First-principles data

AgV2Br6 [P-31m]
functional: r²SCAN+U+rVV10
imaginary dielectric function ε2 (interband only) at 0.5 eV: 1.3
imaginary dielectric function ε2 (interband only) at 0.75 eV: 1.2
imaginary dielectric function ε2 (interband only) at 1 eV: 0.72
imaginary dielectric function ε2 (interband only) at 1.25 eV: 0.54
imaginary dielectric function ε2 (interband only) at 1.5 eV: 0.94
imaginary dielectric function ε2 (interband only) at 2 eV: 0.24

C6H6ClNO2S [#9]
functional: r²SCAN+rVV10
formation energy: -0.3 eV/atom

CuAl [Pmmn]
functional: r2SCAN
cell volume per atom: 13 Å³/atom
expt.: CuAl (C2/m): volume 14.03 Å³/atom (diffraction)

Ag2Cr2SbS6 [#12]
functional: r2SCAN
me* (DOS): 4.9 m_e
CB effective density of states at room temperature: 2.7e+20 cm⁻³
CB1–CB2 separation within the CBM spin channel: 0.44 eV
mh*: 1.8 m_e
hole density-of-states effective mass: 4.3 m_e
effective density of states at the valence band edge at room temperature: 2.3e+20 cm⁻³

BaNi2Sn [#166]
functional: r2SCAN
Ni–Sn nearest-neighbor distance: 2.55 Å
Ba–Ni nearest-neighbor distance: 3.09 Å

Sn2TeSe2 [#71]
functional: r²SCAN+rVV10
imaginary dielectric function ε2 (interband only) at 3 eV: 15
imaginary dielectric function ε2 (interband only) at 5 eV: 7.6

Pd9AuBi2 [P4/mmm]
functional: r2SCAN
Pd–Au nearest-neighbor distance: 2.82 Å
Pd–Bi nearest-neighbor distance: 2.82 Å
shortest Pd–Pd bond length: 2.82 Å

La2AuGe [#11]
functional: r2SCAN
average Bader charge of La: 1.45 e
average Bader charge of Au: -1.42 e
average Bader charge of Ge: -1.49 e

Y3IrAl3SnSi [P-6]
functional: r2SCAN
g(EF): 0.24 per eV per atom

Sc2FeSi2 [#12]
functional: r2SCAN
scandium 3d density of states at the Fermi energy per eV per scandium atom: 0.51
iron 3d density of states at the Fermi energy per eV per iron atom: 0.55
silicon 3p density of states at the Fermi energy per eV per silicon atom: 0.11

cubic K2TeCl6 [#225]
functional: r²SCAN+rVV10
bandgap pressure coefficient αP: -106 meV/GPa
calculated dE_g/d ln V: 2.02 eV
calculated volume deformation potential of the minimum direct band gap: 1.08 eV
modulus of hydrostatic compression: 19.0 GPa

Er2Mg [#139]
functional: r2SCAN
electron population outside the atomic regions per formula unit: 0.13

Sr2GaVO6 [#225]
functional: r²SCAN shifted to the HSE06 gap
direct absorption onset at α = 10 μm⁻¹: 3.51 eV
α at 589 nm (direct transitions only): 0.00 per μm
ideal solar conversion efficiency of a 0.5 micron thick PV cell without phonon-assisted absorption: 4.5 %

Ce3Ga [#221]
functional: r2SCAN
CIE L*: 85
a* (CIELAB colour): -2
colour coordinate b*: 4
C*ab: 5

Cr8Fe [#139]
functional: r2SCAN
cell volume per atom: 13 Å³/atom

Cs2(NO2)(NO3) [#46]
functional: HSE06
calculated lowest direct bandgap: 4.34 eV
calculated band-gap energy (incl. SOC): 4.25 eV

Cu2InAlSe2S2 [#1]
functional: r2SCAN
C24: -1.3 GPa
C25: 0.1 GPa
C26: -0.7 GPa
C34: -1.3 GPa
C35: 0.2 GPa
C36: 0.0 GPa

P3TeO9 [Cc]
functional: r2SCAN
μ0M: 0.065 T

SrRh2P2 [#139]
functional: r2SCAN
maximum ρλ over the transport axes: 17.9 ×10⁻¹⁶ Ω m²

Hf3Ir3GaGe2 [P-62m]
functional: r2SCAN
CIE L*: 75
a* (CIELAB colour): 3
colour coordinate b*: 1
C*ab: 3

Na3YBi2Se6 [#12]
functional: r²SCAN+rVV10
average Bader charge of Na: 0.86 e
average Bader charge of Y: 1.97 e
average Bader charge of Bi: 1.20 e
average Bader charge of Se: -1.16 e

TbRhSi3 [#107]
functional: r2SCAN
Rh–Si nearest-neighbor distance: 2.32 Å
Tb–Si nearest-neighbor distance: 3.05 Å

Gd5Si3 [#193]
functional: r2SCAN
formation energy: -0.7 eV/atom

Zr15N16 [#2]
functional: r2SCAN
4d orbital population per Zr atom (occupied states): 2.4
barycentre of the filled part of the Zr 4d band referenced to the Fermi energy: -4.30 eV
2p orbital population per N atom (occupied states): 4.1
barycentre of the filled part of the N 2p band referenced to the Fermi energy: -4.98 eV

LaRuSn2 [#63], 99Ru Mössbauer spectrum
functional: r2SCAN
Ru isomer shift relative to Ru metal: -0.43 mm/s
quadrupole coupling eQV_zz at the Ru site: -0.07 mm/s
Vzz at the Ru nucleus: -0.95 ×10²¹ V/m²
(Vxx − Vyy)/Vzz at the Ru site: 0.81

ScPd8Sn2 [Immm]
functional: r2SCAN
scandium 3d density of states at the Fermi energy per eV per scandium atom: 0.40
palladium 4d density of states at the Fermi energy per eV per palladium atom: 0.18
tin 5s density of states at the Fermi energy per eV per tin atom: 0.063
tin 5p density of states at the Fermi energy per eV per tin atom: 0.38

CsHgAl2Cl8 [#148]
functional: r²SCAN+rVV10
local magnetic moment on Hg: 0.42 Bohr magnetons

YBiS3 [#11]
functional: r²SCAN+rVV10
formation energy: -1.4 eV/atom

Li2Fe2SiO6 [C222]
functional: r²SCAN+U
mh* along b: 2.2 m_e
hole effective mass along [100]: 4.2 m_e
c-axis hole mass mh,c: 5.2 m_e

PdCuGe [#12]
functional: r2SCAN
mean Bader basin volume V_Bader of Pd: 17.2 Å^3
mean Bader basin volume V_Bader of Cu: 11.6 Å^3
mean Bader basin volume V_Bader of Ge: 14.4 Å^3

NbOICl2 [#5]
functional: r²SCAN+rVV10
Nb–O nearest-neighbor distance: 1.80 Å
Nb–Cl nearest-neighbor distance: 2.29 Å
Nb–I nearest-neighbor distance: 2.65 Å

AlMoO3 [P21/m]
functional: r²SCAN+U
C11: 187 GPa
C12: 94.6 GPa
C13: 79.7 GPa
C22: 278 GPa
C23: 105 GPa
C33: 223 GPa